Simulation summary

We ran r²SCAN on Hg2Mg2Se3Te in R3m (under biaxial strain of -1% in the (11-20) plane) and found that its atomic volume is 29.3 Å^3/atom.
We ran PBEsol+D3(BJ) on InCu in C2/m and found that its atomic volume is 16.6 Å^3/atom.
We ran RPA@PBEsol on Hf2CrN in P63/mmc (remark: not the ground state; doubtful: it includes the strain energy of another functional's geometry) and found that its E_f is -0.66 eV per atom.
When In4Ca2SO7 in R3m is calculated with HSE, the average electron effective mass is 0.29 m₀.
We ran GGA-PBEsol on LaCu4In in F-43m (-1% biaxial strain in the (001) plane) and found that its E_strained − E_unstrained is 1.429 meV/atom and its mean in-plane stress σ∥ (positive = tensile) is -1.300 GPa.
We ran GGA-PBEsol on Ir3Rb2CsS6 in Cm ((001) plane strained biaxially by +2%, remaining dimensions unchanged) and found that its calculated band gap is 1.15 eV.
When MnCo2Al in Fm-3m (+1.6% biaxial strain in the (001) plane, other dimensions held) is calculated with HSE12s, the magnetization M is 1.96 μB per atom. Experimentally, unstrained MnCo2Al (Fm-3m) has a saturation moment per atom of 0.99 μB (polycrystal, 5 K, SQUID magnetometry).
We ran SevenNet-l3i5 (machine-learned potential) on Ir3Cr in P2/m (remark: not the ground state) and found that its Γ-point frequency of the computational cell's topmost phonon branch is 273.4 cm⁻¹.
We ran LAK on AgBa2 in Amm2 and found that its DOS near EF (about ±0.2 eV) is 0.865 states/eV per atom and its mean Fermi velocity ⟨vF⟩ is 3.592 10⁵ m/s.
When PtPd5Ge3 in Amm2 is calculated with HSE, the calculated band gap is 0.00 eV.
We ran GGA-PBEsol on zinc-blende MnN in F-43m (remark: without LO-TO splitting) and found that its maximum zone-center phonon frequency (no LO-TO splitting) is 515 cm⁻¹.
When SnGe3 in Cmcm is calculated with GGA-PBEsol (remark: metallic, and in good metals electrons carry most of the heat; the lattice part leaves out scattering by electrons, so may be too high), the softest optical mode frequency at q = 0 (negative if unstable) is 43.94 cm⁻¹, the directionally averaged lattice thermal conductivity κL at 300 K is 22.52 W m⁻¹ K⁻¹ and the lattice thermal conductivity (κxx + κyy + κzz)/3 at 300 K with one isotope per element is 24.19 W m⁻¹ K⁻¹.